DFT results

r2SCAN gives fluorite-type SnO2 (No. 225) a shear modulus (Hill average) of 68.22 GPa, a Young's modulus (Hill average) of 186.1 GPa and an energy relative to the rutile structure of 280.5 meV/atom. In the lab, SnO2 (P42/mnm) shows a shear modulus of 98 GPa (polycrystal, 293 K) and a Young's modulus of 262 GPa (single crystal, Voigt-Reuss-Hill average of ultrasonic elastic constants).

PET-OMat-S (machine-learned potential) predicts that Y3In2N5 (No. 166) has a shear modulus (Hill average) of 94.32 GPa, a Young's modulus (Hill average) of 234.5 GPa, an elastic constant C11 of 294.2 GPa, an elastic constant C12 of 89.68 GPa, an elastic constant C13 of 77.33 GPa and an elastic constant C33 of 292.4 GPa.

PBE gives an isolated sheet of HfZrVSe6 a density of states within about 0.2 eV of the Fermi level of 0.537 states/eV per atom, a spin polarisation near the Fermi level of 84.38 % and a largest spin moment on one atom of 1.255 μB.

RPBE predicts that VO (No. 139) (at 2 GPa) has a net magnetic moment of 0.00 μB per atom.

LDA predicts that WSeTe (No. 186) (-2.25% biaxial strain in the (0001) plane) has an energy relative to the unstrained cell of 15.09 meV/atom and a mean in-plane stress, positive in tension of -5.141 GPa.

PBEsol predicts that WMo2Si6 (No. 21) (-1.6% uniaxial strain along [010]) has a lattice constant a of 4.591 Å, a lattice constant b of 7.803 Å, a lattice constant c of 6.614 Å, a density of 7.628 g/cm³, a mean distance to the nearest neighbour of 2.556 Å and a shortest distance from Mo to its first shell of neighbours of 2.561 Å.

PBE predicts that ordered Zn2Sn0.5Si0.5O4 (No. 82) (on the lattice of Zn4GeSiO8) has a mean electron effective mass of 0.27 electron masses.

PBE gives Sr2TiSnO6 (No. 83) (-1.5% biaxial strain in the (110) plane) a calculated band gap of 2.52 eV.